When W3MoS8 (P-6m2) is calculated with r²SCAN+rVV10, the V/N is 18.1 Å^3/atom. When HfCu (P4/nmm) is calculated with r²SCAN+rVV10, the V/N is 16.5 Å^3/atom. We ran PET-OMAD-S (machine-learned potential) on In3AsSb2 (P3m1, no. 156) and found that its V/N is 32.4 Å^3/atom. We ran r²SCAN+D3(BJ) on ZnMoO4 (zinc molybdenum oxide) (C2/c, no. 15) and found that its V/N is 11.2 Å^3/atom. When ZnMoO4 (P-1) is measured, the volume is 14.27 Å³/atom (diffraction). When ordered ZrS1.75Te0.25 (R3m, no. 160) is calculated with hybrid DFT (HSE06), the V/N is 24.8 Å^3/atom. When La2PtRhP2 (P-6m2) is calculated with rMS-RPBEl, the V/N is 20.8 Å^3/atom. When MgAl2O4 (magnesium aluminum oxide) (Imma, no. 74) is calculated with DFT (r2SCAN), the V/N is 9.3 Å^3/atom. When MgAl2O4 (Fd-3m) is measured, the volume is 9.45 Å³/atom (diffraction). We ran DFT-PBEsol on Ca2NH (dicalcium nitride hydride) (R-3m, no. 166) and found that its V/N is 15.5 Å^3/atom. In the lab, Ca2NH (Fd-3m) shows a volume of 16.28 Å³/atom (293 K, diffraction). When ordered YHf0.75Zr0.25Sb (C2/m, no. 12) is calculated with hybrid DFT (HSE06), the V/N is 25.0 Å^3/atom. When TaNbGaB (Cm) is calculated with DFT-PBEsol, the V/N is 14.7 Å^3/atom. When NiCoTe2O2 (P4mm, no. 99) is calculated with DFT-PBEsol, the V/N is 17.3 Å^3/atom. When the Ta-W compound Ta5W (P4/mmm, no. 123) is calculated with DFT (r2SCAN), the V/N is 17.6 Å^3/atom. When Ca3MgN (calcium magnesium nitride) (Pm-3m, no. 221) is calculated with HSE12+SOC, the V/N is 25.1 Å^3/atom. We ran DFT (LDA) on cubic perovskite NbBaO3 (Pm-3m, no. 221) and found that its V/N is 13.1 Å^3/atom. As measured, NbBaO3 (Pm-3m) has a volume of 13.18 Å³/atom (diffraction). When SiGeN2O (P1, no. 1) is calculated with PET-OMat-S (machine-learned potential), the V/N is 12.6 Å^3/atom. When ZrPtSi (F-43m) is calculated with DFT (r2SCAN), the V/N is 19.0 Å^3/atom. When ZrPtSi (Pnma) is measured, the volume is 16.17 Å³/atom (295 K, diffraction). When CdZnSeTe (P3m1) (-3% biaxial strain in the (0001) plane) is calculated with hybrid DFT (HSE06), the V/N is 27.8 Å^3/atom. When chalcopyrite BeSiAs2 is calculated with DFT (LDA), the V/N is 18.4 Å^3/atom. When H3OCl (R3m, no. 160) is calculated with SevenNet-0+D3(BJ) (machine-learned potential), the V/N is 11.6 Å^3/atom. We ran MACE-MPA-0 (machine-learned potential) on NiCuSn2 (P-3m1) and found that its V/N is 18.4 Å^3/atom. We ran rev-vdW-DF2 on the Ti-Pt-Ni compound TiPt2Ni (I4/mmm, no. 139) and found that its V/N is 14.0 Å^3/atom. When Ba2AlBiO6 (barium aluminum bismuth oxide) (Fm-3m, no. 225) is calculated with DFT-PBEsol, the V/N is 13.3 Å^3/atom. We ran r²SCAN-L on the Sc-Pb compound Sc2Pb (P63/mmc, no. 194) and found that its V/N is 23.4 Å^3/atom. We ran r²SCAN+D3(BJ)+SOC on Cu2SiSe3 (Imm2, no. 44) and found that its V/N is 20.3 Å^3/atom.